Computed values

Task: estimate the GGA-PBE result for LiMnO₂ [P1̄, triclinic].
Answer: volume 9 Å³/atom
Experimentally, LiMnO2 (Pmmn) has a volume of 9.23 Å³/atom (diffraction).

Q: What does GGA-PBEsol give for NbMoC2 [Pmm2]?
A: The volume is 11 Å³/atom.

Q: What does WC give for CaGa₅ [F4̄3m, cubic] (at 2 GPa)?
A: The volume is 19 Å³/atom.

Task: estimate the GGA-PBEsol result for Ti₆IrCu [Pm3̄, cubic].
Answer: volume 15 Å³/atom

Task: estimate the GGA-PBE result for wurtzite SiC (-0.5% uniaxial strain along [0001]).
Answer: volume 10 Å³/atom
Measurements on unstrained SiC (P63mc) find a volume of 10.34 Å³/atom (diffraction).

Q: What does r²SCAN give for NbAs [P6₃/mmc, hexagonal]?
A: The volume is 18 Å³/atom.
Measurements on NbAs (I41md) find a volume of 17.39 Å³/atom (diffraction).

Q: What does GGA-PBEsol give for HfNb₂WN₄ [Pmm2, orthorhombic] (+0.5% biaxial strain in the (001) plane)?
A: The volume is 11 Å³/atom.

Task: estimate the MACE-MPA-0 (machine-learned potential) result for AuAg2Cu2In7 [P2] (-3% biaxial strain in the (001) plane).
Answer: volume 21 Å³/atom

Task: estimate the PBE+U result for Co₂Ru₂O₇ [Fd3̄m, cubic].
Answer: volume 11 Å³/atom

Task: estimate the GGA-PBEsol result for Ag₃Sb [P6̄m2, hexagonal].
Answer: volume 19 Å³/atom
In the lab, Ag3Sb (Pmm2) shows a volume of 18.93 Å³/atom (diffraction).

Q: What does PBE+D3(BJ) give for CdCaH2F2 [Cmmm]?
A: The volume is 14 Å³/atom.

Q: What does PBE+D3 give for gray selenium (Se) (-2.4% biaxial strain in the (10-10) plane)?
A: The volume is 25 Å³/atom.
When unstrained Se (P3121) is measured, the volume is 27.26 Å³/atom (diffraction).

Q: What does r²SCAN give for Sr₃Hf₂SnO₉ [P4/mmm, tetragonal] (at 7.5 GPa)?
A: The volume is 13 Å³/atom.

Q: What does PET-OMAD-S (machine-learned potential) give for CsCl-type CsAu [Pm3̄m, cubic] (at 1 GPa)?
A: The volume is 34 Å³/atom.
When CsAu (Pm-3m) at ambient pressure is measured, the volume is 38.71 Å³/atom (diffraction).

Task: estimate the GGA-PBE result for rhombohedral Sb [R-3m] (-2.4% uniaxial strain along [0001]).
Answer: volume 31 Å³/atom
In the lab, unstrained Sb (R-3m) shows a volume of 29.99 Å³/atom (78 K, diffraction).

Q: What does RPBE give for HfSnO₄ [P4̄m2, tetragonal]?
A: The volume is 12 Å³/atom.